According to DFT-PBE, HfTiCo3GeSi3 (space group Pm, monoclinic) (shear strain of +2.25% between the [010] and [001] directions) has a calculated band gap of 0.00 eV.
At the DFT-HSE06 level, Ba2TiSnO6 (space group Pmm2, orthorhombic) shows a calculated band gap of 3.68 eV.
As measured, Cu2O (Pn-3m) has a band gap of 2.06 eV (cuprite). At the GW (G₀W₀@PBE) level, cuprite Cu2O shows a calculated band gap of 1.33 eV.
As measured, GaP (wurtzite, P63mc) has a band gap of 2.13 eV (nanostructure, 4 K). At the PBE0@PBE level, wurtzite GaP (space group P63mc, hexagonal) (uniaxial [11-20] strain of +1.6%) shows a calculated band gap of 2.59 eV.
At the DFT-PBE level, PdZnAl6 (space group Pmmm, orthorhombic) (uniaxial [100] strain of -1%) shows a calculated band gap of 0.00 eV.
At the DFT-r2SCAN level, YLaAl2O6 (space group P-3m1, trigonal) shows a calculated band gap of 4.15 eV.
In experiments on unstrained CuBiS2 (Pnma), the band gap is 1.65 eV. According to DFT-PBE, CuBiS2 (space group Pnma) (+2.4% biaxial strain in the (001) plane) has a calculated band gap of 0.33 eV.
According to HSE06@PBE, SnMgS2 (space group P4mm, tetragonal) has a calculated band gap of 1.23 eV.
At the LDA (VWN) level, Li2Pb5 (space group P4/mbm, tetragonal) shows a calculated band gap of 0.00 eV.
According to PBE0@PBE, SrZrO3 (space group P4mm) (at 3 GPa) has a calculated band gap of 5.98 eV.
According to GW (G₀W₀@PBE), In2GaAlO6 (space group P-6m2) (-2.25% biaxial strain in the (0001) plane, other dimensions held) has a calculated band gap of 3.99 eV.
At the AM05 level, NaLaZr2O6 (space group Pmma, orthorhombic) (+3.6% (010) biaxial strain) shows a calculated band gap of 3.38 eV.
According to DFT-PBEsol, CdPtH6 (space group R-3, rhombohedral) has a calculated band gap of 0.83 eV.
According to HSE03, TiSSe (space group P3m1, trigonal) has a calculated band gap of 0.00 eV.
In experiments on unstrained CdTe (F-43m), the band gap is 1.4 eV (298 K, direct). According to WC, zinc-blende CdTe (space group F-43m) (+0.5% uniaxial strain along [111]) has a calculated band gap of 0.59 eV.
According to HSE06@PBE, In3AlO6 (space group R3, rhombohedral) has a calculated band gap of 3.53 eV.
Measurements on SnSSe (alloy, P-3m1) find a band gap of 1.59 eV (nanostructure, diffuse reflectance). According to GW (G₀W₀@PBE), Janus SnSSe (space group P3m1, trigonal) has a calculated band gap of 1.36 eV.
Experimentally, MgGeN2 (Pna21) has a band gap of 4.28 eV (film, optical transmittance). At the GLLB-SC level, MgGeN2 (space group P3m1, trigonal) (+0.5% (0001) biaxial strain) shows a calculated band gap of 1.21 eV.
At the DFT-PBE level, ReMoO6 (space group P4/mmm) (+2% biaxial strain in the (001) plane) shows a calculated band gap of 0.00 eV.
According to HSE06@PBE, Al8P2As3Sb3 (space group P3m1, trigonal) (uniaxial [0001] strain of +1.2%) has a calculated band gap of 0.88 eV.
At the DFT-PBEsol level, KMg2Ga (space group F-43m) shows a calculated band gap of 0.00 eV.
According to r²SCANh, BaCaTi2O6 (space group P4/mmm, tetragonal) (uniaxial [001] strain of +1%) has a calculated band gap of 3.04 eV.
At the WC level, KNi2PBr (space group I4mm, tetragonal) (at 2 GPa) shows a calculated band gap of 0.00 eV.
At the DFT-r2SCAN level, NaLiH2 (space group P4/mmm, tetragonal) shows a calculated band gap of 4.36 eV.